PdAuAl2 (Pmn21); PET-OMat-S (machine-learned potential); average volume per atom 16.6 Å³ per atom
Mg₂Cd₃STe₄ (Imm2, No. 44); DFT-r2SCAN; average volume per atom 32.2 Å³ per atom
TaVB₄ (P6/mmm, No. 191); DFT-PBEsol; average volume per atom 8.4 Å³ per atom
beta-quartz germanium dioxide; revTPSS; average volume per atom 16.3 Å³ per atom [experimental value: GeO2 (P42/mnm): volume = 9.26 Å³/atom (diffraction)]
U₄Ir₄GaSn (P4/m, No. 83); MACE-MPA-0 (machine-learned potential); average volume per atom 20.5 Å³ per atom
MgCd3HgO5 (Cm); DFT-PBEsol; average volume per atom 12.7 Å³ per atom
Ag₄AlGa (P321, No. 150); DFT-HSE06; average volume per atom 16.9 Å³ per atom
Ru₄IrRh₃Co₂ (C2, No. 5); DFT-PBEsol; average volume per atom 12.9 Å³ per atom
NbNi (Pmma, No. 51); DFT-r2SCAN; average volume per atom 14.0 Å³ per atom
Sr₃MgHf₂Zr₂Sb₈ (C2/m, No. 12); DFT-r2SCAN; average volume per atom 29.3 Å³ per atom
Bi2SeO6 (Ccce); r2SCAN+D3(BJ)-ATM; average volume per atom 13.8 Å³ per atom
BaSrAu₂Sn₂ (Imm2, No. 44); PET-MAD-S 1.6 (machine-learned potential); average volume per atom 30.3 Å³ per atom
MgHgSe₂ (I-42d, No. 122); DFT-r2SCAN; average volume per atom 27.8 Å³ per atom
La₄PtNi₂Pd (Pmm2, No. 25); PET-OMat-S (machine-learned potential); average volume per atom 24.4 Å³ per atom
Cu₄Ag₄Al (Cm, No. 8); PET-OMat-S (machine-learned potential); average volume per atom 14.8 Å³ per atom
TiNbGe₂Si₂ (C2, No. 5); DFT-r2SCAN; average volume per atom 15.1 Å³ per atom